Computed values

Zn2Ag2Ca3P4 (P-3m1) by r2SCAN+rVV10 => formation energy -0.82 eV/atom
chalcopyrite zinc silicon arsenide (I-42d) by r2SCAN => formation energy -0.28 eV/atom [experiment: formation enthalpy -92.9 kJ/mol, or -0.241 eV/atom]
Hf7LuSr8N16 (C2/m) by r2SCANh => formation energy -1.54 eV/atom
SnCu8S6 (Pmn21) by HSE06 => formation energy -0.29 eV/atom
Be8VSi7As12P4 (P1) by r2SCANh => formation energy -0.32 eV/atom
MoTa12Bi3O36 (P1) by r2SCAN => formation energy -2.77 eV/atom
D022 Ni3V (I4/mmm) by r2SCAN => formation energy -0.22 eV/atom
Cu2RhHf (I4/mmm) by r2SCAN+rVV10 => formation energy -0.48 eV/atom
Hf5Tl2N3 (R-3m) by r2SCAN => formation energy -1.16 eV/atom
HgBi4Se7 (C2/m) by r2SCAN+rVV10 => formation energy -0.39 eV/atom
ordered Ba0.5Ca0.5O2 (C2/m) by r2SCAN+rVV10 => formation energy -2.11 eV/atom
Ga2Pt3Nd (P6/mmm) by r2SCAN => formation energy -0.99 eV/atom
rocksaline MoMgN2 by PBEsol => formation energy -1.04 eV/atom
Hf11N12 (P-1) by PBEsol => formation energy -1.87 eV/atom
Pt9Ni2Mg (P4/mmm) by r2SCAN => formation energy -0.27 eV/atom
afwillite (Ca3Si2O6(OH)2·2H2O) by r2SCAN+rVV10 => formation energy -2.39 eV/atom [experiment: Ca3Si2O7(H2O)3 (phase not stated): formation enthalpy -4782.3 kJ/mol (298 K)]
columbite-type stannic oxide by r2SCAN+rVV10 => formation energy -1.94 eV/atom [experiment: SnO2 (tetragonal, P42/mnm): formation enthalpy -580.7 kJ/mol (298 K)]
SnMgAg2S4 (I-4) by r2SCAN+rVV10 => formation energy -0.65 eV/atom
akermanite dicalcium magnesium disilicate by r2SCAN => formation energy -3.23 eV/atom [experiment: formation enthalpy -3877.2 kJ/mol (akermanite, 298 K)]
Ge2Te3 (P-31m) by r2SCANh => formation energy -0.03 eV/atom
LiGeTe2 (P-1) by r2SCAN+rVV10 => formation energy -0.48 eV/atom
Sr8As5I (I-4) by r2SCAN+rVV10 => formation energy -1.46 eV/atom
Sn2CuPt (P-3m1) by r2SCAN => formation energy -0.32 eV/atom
Sn3Pb3Y10 (P-62m) by r2SCAN => formation energy -0.81 eV/atom
Fe4CoAl2 (R-3m) by r2SCAN => formation energy -0.21 eV/atom
Ta2CN (P4/mmm) by r2SCAN => formation energy -0.84 eV/atom
ordered CaSe0.5S0.5 (R-3m) by r2SCAN+rVV10 => formation energy -2.40 eV/atom
CdCu2GeSe3S (Cm) by r2SCAN => formation energy -0.44 eV/atom
AlInO3 (P63/mmc) by r2SCAN+rVV10 => formation energy -2.62 eV/atom
aluminium chloride (AlCl3) (C2/m), spin polarization neglected by r2SCAN => formation energy -1.78 eV/atom [experiment: AlCl3 (C2/m): formation enthalpy -705.5 kJ/mol (298 K, Kubaschewski thermochemical tables)]
Rh3Mg2Sc (P-3m1) by r2SCAN => formation energy -0.73 eV/atom
Ta6Rb8O19 (R-3) by r2SCAN => formation energy -2.72 eV/atom